At the PET-OMat-S (machine-learned potential) level, ScHf2B6 (P6/mmm) shows a volume of 10.0 Å³/atom. At the WC level, GaAl₃As₃Sb (Cm, monoclinic) (-1.5% biaxial strain in the (100) plane) shows a volume of 24.2 Å³/atom. According to SG4, MgZr₃ (P6₃/mmc, hexagonal) has a volume of 21.8 Å³/atom. At the DFT (PBEsol) level, Ru₃Cu₂Ag (P3m1, trigonal) shows a volume of 13.4 Å³/atom. According to DFT (LDA), Pt₃VSe₂Te₆ (P3m1, trigonal) (remark: doubtful) has a volume of 22.7 Å³/atom. At the DFT (LDA) level, SnCSi (Imm2, orthorhombic) (+1.2% biaxial strain in the (001) plane) shows a volume of 16.5 Å³/atom. At the DFT (r2SCAN) level, TiTaGaC (P3̄m1, trigonal) shows a volume of 13.9 Å³/atom. According to PET-OMat-S (machine-learned potential), SrTaO2 (C2/m) has a volume of 13.4 Å³/atom. According to r2SCAN+rVV10+SOC, Na₂CdSiSeTe₃ (Cm, monoclinic) has a volume of 30.3 Å³/atom. At the DFT (r2SCAN) level, Be₂Mg₂Se₃Te (R3m, rhombohedral) (-2% uniaxial strain along [1-100]) shows a volume of 22.9 Å³/atom. At the OFR2 level, CoNi2Ga3 (P4/mmm) (at 6 GPa) shows a volume of 11.3 Å³/atom. According to DFT (r2SCAN), TiCoRhCu (F4̄3m, cubic) has a volume of 12.9 Å³/atom. According to optPBE-vdW, Mg₂InHf₃Ir₆ (Immm, orthorhombic) has a volume of 16.8 Å³/atom. At the PET-MAD-S 1.6 (machine-learned potential) level, MgAg6Al (P4/mmm) shows a volume of 17.2 Å³/atom. According to mBEEF, Pt₂CdB (P3̄m1, trigonal) (remark: doubtful: it relaxed to a cell whose proportions differ from the given one's by over 8%) has a volume of 14.7 Å³/atom. At the DFT (LDA) level, CaBi₂S₂O₂ (Cm, monoclinic) shows a volume of 21.7 Å³/atom. According to DFT (r2SCAN), chalcopyrite zinc silicon nitride (+1.2% biaxial strain in the (001) plane) has a volume of 10.4 Å³/atom. At the PET-OMat-S+D3(BJ) (machine-learned potential) level, sodium metaborate (NaBO₂) (Cmc2₁, orthorhombic) (-3% uniaxial strain along [010]) (remark: doubtful: it relaxed to a cell whose proportions differ from the given one's by over 8%) shows a volume of 13.0 Å³/atom. In the lab, unstrained NaBO2 (R-3c) shows a volume of 11.08 Å³/atom (diffraction). According to DFT (r2SCAN), Ta₄Zr₂C₃ (P31m, trigonal) has a volume of 14.8 Å³/atom. According to DFT (LDA), Na₃TeF (Pm3̄m, cubic) (at 6 GPa) has a volume of 16.9 Å³/atom. According to DFT (r2SCAN), MgZn₄SSe₄ (R3m, rhombohedral) has a volume of 22.7 Å³/atom. At the MACE-MPA-0 (machine-learned potential) level, chalcopyrite silver thiogallate (I4̄2d, tetragonal) (-4.5% biaxial strain in the (001) plane) shows a volume of 21.6 Å³/atom. Experimentally, unstrained AgGaS2 (I-42d) has a volume of 21.30 Å³/atom (diffraction). According to r2SCAN+D3(BJ), LaGaO₂S (P4mm, tetragonal) has a volume of 16.7 Å³/atom. At the PET-OMat-S+D3(BJ) (machine-learned potential) level, Sn₂SiS₂Se₄ (P3m1, trigonal) (at 3 GPa) shows a volume of 21.2 Å³/atom. According to r2SCAN+SOC, SnSb3 (Pmm2) has a volume of 30.5 Å³/atom. According to DFT (r2SCAN), nine-layer rhombohedral barium ruthenate has a volume of 13.7 Å³/atom. Measurements on it find a volume of 13.78 Å³/atom (diffraction). At the DFT (r2SCAN) level, AlBN₂ (R3m, rhombohedral) (at 10 GPa) shows a volume of 7.9 Å³/atom. According to hybrid DFT (HSE06), Sr₃Ca₅As₄ (C2, monoclinic) has a volume of 30.0 Å³/atom. According to r2SCAN+rVV10, Pb₂Bi₂STe₄ (R3m, rhombohedral) has a volume of 33.6 Å³/atom. According to MACE-MPA-0 (machine-learned potential), Sc₂GaS (C2/m, monoclinic) has a volume of 19.4 Å³/atom. At the rSCAN level, rock-salt gallium nitride shows a volume of 9.4 Å³/atom. In experiments on GaN (P63mc), the volume is 11.52 Å³/atom (diffraction). According to DFT (PBEsol), Rb₂K₃AgO₂Te (Pmm2, orthorhombic) (+1% biaxial strain in the (100) plane) has a volume of 31.3 Å³/atom.